Calculated properties

monoclinic ZrS<sub>2</sub> (space group P2<sub>1</sub>/c) (+0.75% uniaxial strain along [001]) was studied in HSE06@PBE, where its theoretical band gap equals 1.55 eV. In the lab, unstrained ZrS2 (P-3m1) shows a band gap of 1.7 eV.
A 2D sheet of BiSbTe<sub>3</sub> (+6% biaxial strain in its plane) was studied in HSE06@PBE, where its theoretical band gap equals 0.66 eV.
Within LDA, orthorhombic CoB (space group Pnma) (+2% uniaxial strain along [100], other dimensions held) is found to have a theoretical band gap of 0.00 eV. Experimentally, unstrained CoB (Pnma) has a band gap of 0 eV (a metal, no gap).
Within WC, B2 MnPd (space group Pm-3m) is found to have a theoretical band gap of 0.00 eV. Measurements on MnPd (P4/mmm) find a band gap of 0 eV (metallic, no gap).
tetragonal CuGaSi (space group P4<sub>2</sub>/mmc) was studied in PBE, where its theoretical band gap equals 0.00 eV.
Within HSE06@PBE, cubic Lu<sub>2</sub>HgS<sub>4</sub> (space group Fd-3m) is found to have a theoretical band gap of 1.31 eV.
tetragonal BaPbZrNbO<sub>6</sub> (space group P4mm) (at 5 GPa) was studied in r2SCAN, where its theoretical band gap equals 0.00 eV.
trigonal Al<sub>3</sub>As<sub>2</sub>Sb (space group P3m1) was studied in GW (G₀W₀@PBE), where its theoretical band gap equals 1.32 eV.
tetragonal ordered In<sub>0.2</sub>Ga<sub>0.8</sub>As (space group I-4) was studied in revTPSS, where its theoretical band gap equals 0.41 eV. In experiments on In0.2Ga0.8As (alloy, F-43m), the band gap is 1.13 eV (film, 300 K, direct; epitaxial single crystal on (100) GaAs, n = 1e17-1e18 cm-3, electroreflectance).
orthorhombic ordered GaP<sub>0.75</sub>As<sub>0.25</sub> (space group Amm2) (at 1.5 GPa) was studied in PBE, where its theoretical band gap equals 1.23 eV. In experiments on GaP0.75As0.25 (alloy, F-43m), the band gap is 2.12 eV (300 K, indirect, single-crystal epitaxial film, optical measurement).
Ag3PS4 (space group Pmn21) was studied in PBE+D3, where its theoretical band gap equals 1.07 eV. Experiment gives it an optical gap of 2.43 eV (at room temperature, by diffuse reflectance).
Within PBE, Mn2AgAl (space group P4/mmm) (spins ferromagnetic) is found to have a theoretical band gap of 0.00 eV.
rutile-type FeF<sub>2</sub> was studied in PBE, where its theoretical band gap equals 0.37 eV.
trigonal ScGe<sub>2</sub>SbSe<sub>5</sub> (space group P3m1) was studied in HSE06, where its theoretical band gap equals 0.95 eV.
Within PBEsol, tetragonal PdAs<sub>2</sub> (space group I4/mmm) (+2.4% biaxial strain in the (001) plane) is found to have a theoretical band gap of 0.00 eV.
Within optB88-vdW, Sn4SSe2Te (space group Pm) is found to have a theoretical band gap of 0.67 eV.